Calculated properties

- Be4I5Br3 in P1, No. 1: PBE+D3(BJ) theoretical bandgap energy 4.23 eV
- Ba2YCu3O8 in P4/mmm, No. 123, -3% biaxial strain parallel to (001): DFT (r2SCAN) theoretical bandgap energy 0.00 eV
- wurtzite AlN in P63mc: hybrid DFT (HSE06) theoretical bandgap energy 5.55 eV [measured: band gap = 6.02 eV]
- β-germanium nitride in P6_3/m, No. 176, initial structure: P63/m: optB86b-vdW theoretical bandgap energy 2.18 eV
- zinc-blende aluminum arsenide in F-43m, No. 216, ε = +4.5% along [001], all other strain components zero: GW (G₀W₀@PBE) theoretical bandgap energy 1.94 eV [measured: unstrained AlAs (sphalerite, F-43m): band gap = 2.23 eV (298 K)]
- YScInN3 in P3m1, No. 156: DFT (LDA) theoretical bandgap energy 1.07 eV
- GaInNAs in R3m, at 3 GPa: optB88-vdW theoretical bandgap energy 0.00 eV
- RuPtNi2Si4 in Pm, No. 6, -1.5% [100] uniaxial strain: DFT (PBE) theoretical bandgap energy 0.00 eV
- wurtzite CdS in P63mc, -1.2% uniaxial strain along [0001]: HSE06@PBE theoretical bandgap energy 2.17 eV [measured: unstrained CdS (wurtzite, P63mc): band gap = 2.45 eV (direct)]
- ScGa3O6 in Cm: DFT (LDA) theoretical bandgap energy 2.80 eV
- SnSiC2 in P3m1, No. 156, -2.4% biaxial strain parallel to (0001): hybrid DFT (HSE06) theoretical bandgap energy 1.65 eV
- Ge9Si in I-4m2, No. 119, +2.25% [001]/[110] shear strain: hybrid DFT (HSE06) (remark: doubtful: the step to a band edge, which was taken from another method's bands, may not hold here) theoretical bandgap energy 0.84 eV
- La2Co3 in Cmce, +3% uniaxial strain along [100]: DFT (r2SCAN) theoretical bandgap energy 0.00 eV
- cubic CsPbBr3 in Pm-3m, +2.4% uniaxial strain along [110]: DFT (PBEsol) theoretical bandgap energy 1.37 eV
- CdZn7S8 in P3m1, No. 156, +3.6% [0001]/[1-100] shear strain: HSE06@PBE theoretical bandgap energy 2.56 eV
- Zn2SeTe in R-3m, No. 166: DFT (LDA) theoretical bandgap energy 0.00 eV [measured: ZnSe0.5Te0.5 (alloy, F-43m): band gap = 2.12 eV]
- AgCuS2 in P2_1/c, No. 14, -1.2% biaxial strain parallel to (001): PBE+D3 theoretical bandgap energy 0.00 eV
- PdPtNi6 in Pmm2, No. 25, magnetic ordering: ferromagnetic: DFT (PBEsol) theoretical bandgap energy 0.00 eV
- Ga2SeS, sheet, +2% uniaxial strain along a shortest lattice vector: DFT (PBE) theoretical bandgap energy 1.85 eV
- Ba2InSbSe5 in Cmc21: PBE0@PBE theoretical bandgap energy 2.01 eV [measured: band gap = 1.92 eV (powder)]
- Mn2FeNi in P2/m, No. 10: DFT (r2SCAN) theoretical bandgap energy 0.00 eV
- CuI in P3m1, -1% biaxial strain in the (0001) plane: r2SCAN+D3(BJ) theoretical bandgap energy 2.11 eV [measured: unstrained CuI (sphalerite, F-43m): band gap = 3.06 eV (298 K)]
- Bi3SbTe6, freestanding sheet, in-plane ε_xx = ε_yy = +1.5%: DFT (r2SCAN) theoretical bandgap energy 1.01 eV
- Mg2Cd3S4Te in I-4m2, No. 119: DFT (PBEsol) theoretical bandgap energy 0.86 eV